We ran r²SCAN on the cobalt nickel hydride Co₉Ni₇H₄ in Cmmm and found that its density is 8.55 g cm⁻³, its energy relative to competing phases is 30 meV per atom, its cohesive energy is 4.21 eV/atom and its density of states at the Fermi level is 0.66 per eV per atom.

We ran r²SCAN on Cs2MnCrO4 in I-4 and found that its net spin moment is 0.38 μB/atom.

When Sc2TiNi3Si3 in Amm2 is calculated with GGA-PBE, the net spin moment is 0.00 μB/atom.

When Lu2IrO5 in C2/m is calculated with r²SCAN, the E_f is -2.71 eV/atom.

We ran HSE06+D3 on MgBrCl in P2/m and found that its computed minimum direct band gap is 6.27 eV, its density is 3.27 g cm⁻³ and its energy relative to competing phases is 6 meV per atom.

When the potassium zinc nitride KZnN in P4/nmm is calculated with HSE, the computed energy band gap is 1.43 eV.

When P₄S₁₆ in P1̄ is calculated with r²SCAN+D4, the net spin moment is 0.00 μB/atom.

We ran r²SCAN+rVV10 on the potassium silver palladium chloride K₂AgPdCl₆ in Fm3̄m and found that its max. atomic moment is 0.39 μB, its magnetisation μ0M is 0.03 T, its magnitude of the spin polarisation P at the Fermi energy is 23 % and its ferromagnetic stabilization energy relative to the lowest competing magnetic order is 5 meV per magnetic atom.

When La₂SbTe in R3̄m is calculated with r²SCAN, the density is 6.29 g cm⁻³, the energy relative to competing phases is -5 meV per atom, the cohesive energy is 4.90 eV/atom and the density of states at the Fermi level is 0.46 per eV per atom.

We ran r²SCAN+U on Li₂Mn(O₂)₃ in R3̄ and found that its density is 3.14 g cm⁻³ and its energy relative to competing phases is 278 meV per atom.

When Mg2H(BH4)3 in R32 is calculated with r²SCAN, the cell volume per atom is 15.3 Å3/atom.

We ran rev-vdW-DF2 on C₄H₂S₄ in P1 and found that its density is 1.86 g cm⁻³ and its energy relative to competing phases is 267 meV per atom.

We ran r²SCAN+rVV10 on RbGeCl₃ (rubidium germanium chloride) in R3c and found that its cell volume per atom is 29.6 Å3/atom. Measurements on RbGeCl3 (P21/m) find a volume of 30.86 Å³/atom (diffraction).

We ran r²SCAN on AgHSe in Ama2 and found that its cell volume per atom is 20.1 Å3/atom.

When wurtzite MgTe in P63mc is calculated with HSEsol, the computed energy band gap is 3.28 eV. When MgTe (P63mc) is measured, the band gap is 3.49 eV (β, wurtzite, direct).

When Sr₂Sb₂Te in I4/mmm is calculated with r²SCAN, the E_f is -1.20 eV/atom.

When CeSiB₃ in Cmmm is calculated with a learned potential, on a structure that the potential relaxed and DFT didn't, the MLIP-relaxed volume (no DFT relaxation) is 12.85 Å3/atom, the energy of formation ΔEf from a machine-learned interatomic potential at the geometry optimized with that potential rather than DFT is -0.566 eV/atom and the machine-learned force field energy above the hull of competing phases (MLFF-optimised geometry, not optimised by DFT) is 30 meV per atom.

When Mn2Fe2RhZn in P4/nmm is calculated with r²SCAN, the E_f is -0.17 eV/atom.

When the potassium magnesium bismuth phosphide KMg₄BiP₂ in R3̄m is calculated with HSE, the computed energy band gap is 1.65 eV.

When parkerite-type Ni₃Bi₂Se₂ is calculated with r²SCAN, the cell volume per atom is 19.5 Å3/atom. As measured, Ni3Bi2Se2 (C2/m) has a volume of 19.37 Å³/atom (diffraction).

When the Sr-Ag-In compound SrAg₄In in P6̄2m (ISPIN = 1) is calculated with r²SCAN, the E_f is -0.21 eV/atom.

When Z-phase CrNbN is calculated with LDA, the E_f is -1.03 eV/atom.

When CaPtF₆ (calcium hexafluoroplatinate) in R3̄ is calculated with GGA-PBE, the E_f is -2.37 eV/atom.

When CuMn₂O₄ (copper manganite) in Imma is calculated with r²SCAN, the cell volume per atom is 10.3 Å3/atom. Experimentally, CuMn2O4 (Fd-3m) has a volume of 10.25 Å³/atom (diffraction).